First-principles data

## ordered PtPdGe0.5Si1.5 [Pm, No. 6], [001] axis strained uniaxially by +1.5%
r²SCAN results
V/N: 15.4 Å³ per atom

## molybdenum trioxide (MoO3), two-dimensional crystal
GLLB-SC results
hole conductivity effective mass (directional harmonic mean): 1.335 m0

## TaC [P3m1], at 8 GPa
r²SCAN results
mean density of states in a window of roughly ±0.4 eV centred on EF: 0.365 states/eV per atom

## ordered HgSe0.75S0.25 [P-43m, No. 215], ε_biax = +1.2% in the (001) plane
PET-MAD-S 1.6+D3(BJ) (machine-learned potential) results
V/N: 28.5 Å³ per atom

## tungsten titanium oxide (WTiO4) [Cmmm, No. 65], [010]–[100] shear strain: +4.5%
GGA-PBEsol results
mean density of states in a window of roughly ±0.2 eV centred on EF: 0.585 states/eV per atom
strain energy per atom: 3.187 meV per atom
shear stress σs: 2.132 GPa

## hafnium zirconium nitride (Hf3Zr4N7) [C2/m, No. 12], ε_biax = +3% in the (100) plane
GGA-PBE results
length of lattice vector a: 10.49 Å
b: 3.327 Å
lattice constant c: 9.985 Å
density: 9.564 g cm⁻³
mean nearest-neighbour (NN) spacing: 2.289 Å
d_min(N–first shell): 2.266 Å

## Sc2LaAlO6 [R3]
GGA-PBE results
length of lattice vector a: 5.423 Å
lattice constant c: 14.44 Å
density: 4.765 g cm⁻³
mean nearest-neighbour (NN) spacing: 2.034 Å
d_min(Al–first shell): 1.971 Å
longest Al–X distance (X = first-shell neighbor): 2.011 Å

## SnGe5N8 [Pm], -1.2% biaxial strain in the (001) plane
PET-MAD-S 1.6 (machine-learned potential) results
strain energy per atom: 3.312 meV per atom
half-trace of the in-plane stress tensor (compression negative): -3.469 GPa

## germanium (Ge)
GGA-PBE results
incompressibility: 59 GPa
observed: bulk modulus 77 GPa (298 K)

## spinel zinc thiochromite [Fd-3m, No. 227], ε_biax = -2.4% in the (001) plane
GGA-PBE results
magnetization M: 0.86 μB per atom
observed: unstrained ZnCr2S4 (Fd-3m): saturation moment per atom 0.8571 μB (single crystal, in a saturating field, 1.5 K, pulsed-field magnetisation)

## NbMoSSe3 [P3m1], +0.5% biaxial strain in the (0001) plane
LDA results
mean density of states in a window of roughly ±0.2 eV centred on EF: 0.455 states/eV per atom

## ordered Cd0.5Zn0.5S [P3m1, No. 156]
GGA-PBE results
computed Eg: 1.31 eV

## Cd6S2SeTe3 [Cm, No. 8]
GGA-PBEsol results
V/N: 29.9 Å³ per atom

## intermetallic LiPd7 [Fm-3m, No. 225]
GFN1-xTB (tight binding) results
GH: 22.35 GPa
Hill-averaged Young's modulus: 63.29 GPa
C11: 145.3 GPa
C12: 116.1 GPa
C44: 29.70 GPa
Poisson's ratio (Voigt–Reuss–Hill average): 0.416

## ordered Sn0.5Si1.5GeC [Cm, No. 8], ε_biax = -0.5% in the (010) plane
GGA-PBE results
V/N: 16.3 Å³ per atom

## GaInNAs [P3m1, No. 156]
GGA-PBEsol results
formation energy from the elements: 0.03 eV per atom

## CuPH4 [Cmmm, No. 65]
GGA-PBE results
electronic density of states at the Fermi level N(EF): 0.145 states/eV per atom

## hexagonal perovskite cesium magnesium chloride, ε_biax = +1% in the (0001) plane
GGA-PBE results
V/N: 30.6 Å³ per atom

## NaHg2 [P6/mmm]
LAK results
mean density of states in a window of roughly ±0.2 eV centred on EF: 0.369 states/eV per atom

## Li7NbO6 [R3]
r²SCAN results
computed Eg: 4.18 eV

## ordered Cs0.5Rb1.5FBr [I4/mmm, No. 139]
SevenNet-0 (machine-learned potential) results
V/N: 35.7 Å³ per atom

## intermetallic VAl2 [I4/mmm, No. 139]
r²SCAN results
remark: not the ground state
mean density of states in a window of roughly ±0.2 eV centred on EF: 0.666 states/eV per atom
mean Fermi velocity ⟨vF⟩: 3.391 10⁵ m/s
near-EF spin polarization: 23.59 %
maximum atom-resolved spin moment: 0.757 μ_B

## intermetallic PtIn2 [Fm-3m, No. 225]
SevenNet-0 (machine-learned potential) results
V/N: 22.7 Å³ per atom
observed: volume 21.48 Å³/atom (diffraction)

## barium titanium tin oxide (Ba2TiSnO6) [P4/mmm, No. 123], [001] axis strained uniaxially by +1.2%
r²SCAN results
hole conductivity effective mass (directional harmonic mean): 1.472 m0
strain energy per atom: 1.457 meV per atom
axial stress under uniaxial loading (tensile positive): 2.854 GPa

## Hf2Nb3C2N3 [Imm2, No. 44]
r²SCAN results
formation energy from the elements: -1.26 eV per atom

## In3P2As [Imm2]
PBE+D3 results
V/N: 27.0 Å³ per atom

## tantalum vanadium oxide (TaV3O8) [Amm2, No. 38], [010] axis strained uniaxially by -1%
r²SCAN results
mean density of states in a window of roughly ±0.4 eV centred on EF: 0.301 states/eV per atom
near-EF spin polarization: 99.90 %
maximum atom-resolved spin moment: 1.690 μ_B

## scandium aluminum phosphide (Sc5Al2P7) [C2/m, No. 12]
r²SCAN results
V/N: 18.2 Å³ per atom

## Ta2O5 [C2/m], +2% biaxial strain in the (100) plane
optB86b-vdW results
hole conductivity effective mass (directional harmonic mean): 1.317 m0

## ordered SnSe1.25S0.75 [Cm, No. 8], [100] axis strained uniaxially by -0.5%
PBE+D3 results
CBM effective mass: 0.32 m0

## PtS2 [P-3m1], +2% biaxial strain in the (0001) plane
GFN1-xTB (tight binding) results
remark: without LO-TO splitting
maximum zone-center phonon frequency (no LO-TO splitting): 276 cm⁻¹
observed: PtS2 (P-3m1): highest zone-centre phonon 343 cm⁻¹ (film, Raman)

## GaAlSb2 [R3m], +2.4% biaxial strain in the (0001) plane
GGA-PBEsol results
remark: without LO-TO splitting
maximum zone-center phonon frequency (no LO-TO splitting): 311 cm⁻¹